Simulation summary

When Ag2SnPbBr6 (No. 8) is calculated with RS-DDH+SOC, the calculated band gap is 3.3 eV.
We ran PET-OMAD-S (machine-learned potential) on SrZn2As2 (P-3m1) and found that its elastic constant C44 is 29.69 GPa, its Poisson's ratio (Hill average) is 0.249, its longitudinal speed of sound in a polycrystal is 4.306 km/s, its transverse speed of sound in a polycrystal is 2.489 km/s and its elastic Debye temperature is 294.4 K.
When W3S8O (No. 65) (at a pressure of 6 GPa) is calculated with HSE06, the calculated band gap is 0.0 eV.
We ran PET-MAD-S 1.6 (machine-learned potential) on NaLiAgBi (F-43m) (remark: without LO-TO splitting) and found that its highest zone-center phonon frequency is 236 cm⁻¹.
When tetragonal PdO is calculated with PBEsol+DMFT, the largest lasting moment of a d shell in the paramagnet is 0.048 μB, the largest instantaneous moment of a d shell is 0.859 μB and the mass enhancement of the quasiparticles is 1.185.
When LiLa2C3O9F (P-6m2) is calculated with r2SCAN, the static dielectric constant is 21.
When chalcopyrite GaAlAs2 (I-42d) is calculated with PBEsol, the calculated band gap is 1.2 eV.
When YScIn2N4 (No. 99) ((001) plane strained biaxially by -1%) is calculated with HSE06, the strain normal to the (001) plane is 0.895 %.
We ran mBEEF on YZrIr2Al (No. 119) (uniaxially strained by +1.2% along [001]) and found that its density of states within about 0.2 eV of the Fermi level is 0.700 states/eV per atom, its energy relative to the unstrained cell is 1.364 meV/atom and its uniaxial stress, positive in tension is 1.745 GPa.
When ZnGa2Se3S (Cm) is calculated with PBEsol (remark: doubtful), the mean electronic relative permittivity is 7.697 and the long-wavelength refractive index (mean over directions) is 2.774.
When Ba2FeH6 (No. 225) is calculated with PBEsol, the bulk modulus is 47 GPa.
We ran TPSS on Hf2C (R-3m) and found that its density of states within about 0.2 eV of the Fermi level is 0.577 states/eV per atom and its mean Fermi velocity is 3.848 10⁵ m/s.
When Ba2CdH6 (No. 225) (cell parameters taken from Ba2MgH6) is calculated with vdW-DF3-opt2, the calculated band gap is 1.6 eV.
We ran HLE17 on ZnPbF6 (R-3) and found that its calculated smallest direct gap is 3.350 eV.
We ran PET-MAD-S 1.6 (machine-learned potential) on InGaSb2 (Pmc21) and found that its elastic Debye temperature is 216.9 K.
When NbFePt2 (No. 123) is calculated with PBEsol, the formation energy is -0.5 eV per atom.
We ran r2SCAN on delafossite AgAlO2 (No. 166) and found that its lattice constant a is 2.879 Å, its lattice constant c is 18.38 Å, its density is 6.298 g/cm³, its mean distance to the nearest neighbour is 1.965 Å, its shortest distance from O to its first shell of neighbours is 1.917 Å and its longest distance from O to its first shell of neighbours is 2.110 Å. When it is measured, a = 2.887, c = 18.316 Å (3-layer polytype, powder XRD).
We ran LDA on V2SSe2Te (P3m1) and found that its net magnetic moment is 0.0 μB per atom.
When ordered YHf0.75Zr0.25Sb (No. 12) is calculated with PBEsol, the density of states within about 0.4 eV of the Fermi level is 0.904 states/eV per atom.
We ran PBEsol on CaLaS2 (No. 123) (remark: without LO-TO splitting) and found that its highest zone-center phonon frequency is 277 cm⁻¹.
When Ta2Nb2AsSb3 (Pmm2) is calculated with r2SCAN, the density of states within about 0.2 eV of the Fermi level is 0.211 states/eV per atom.
We ran r2SCAN on ordered Sn0.5Si0.5O2 (No. 47) and found that its calculated smallest direct gap is 2.632 eV.
We ran HSEsol on MgBeGe2P4 (No. 82) (cell parameters taken from MgBeSn2P4) and found that its calculated band gap is 1.6 eV.
When HfMnAu4 (P4/mmm) is calculated with HSE12s, the calculated band gap is 0.0 eV.
When PtNi (R-3m) is calculated with optB86b-vdW, the volume is 13 Å³ per atom.
We ran PBEsol on La2InSn (No. 123) and found that its elastic Debye temperature is 214.8 K.
When FePtNi10 (No. 12) (uniaxially strained by -0.8% along [010]) is calculated with HSE06, the calculated band gap is 0.0 eV.
When ordered ZnYCuAs1.5P0.5 (No. 8) (biaxially strained by +2% in the (001) plane, cell otherwise fixed) is calculated with PET-OMAD-S (machine-learned potential), the lowest optical phonon at the zone centre (negative if imaginary) is 56.86 cm⁻¹.
When ordered Mg0.4Hg0.6S0.2Te0.8 (No. 160) is calculated with WC, the calculated band gap is 0.0 eV.
When AgCu2Sn2 (P-6m2) is calculated with PBEsol, the formation energy is 0.2 eV per atom.
We ran HSE06 on NiAs-type PdTe ((0001) plane strained biaxially by +1%) and found that its volume is 22 Å³ per atom. Experimentally, unstrained PdTe (P63/mmc) has a volume of 21.17 Å³/atom (diffraction).
We ran LDA on SrIr2In2 (No. 139) (remark: without LO-TO splitting) and found that its highest zone-center phonon frequency is 225 cm⁻¹.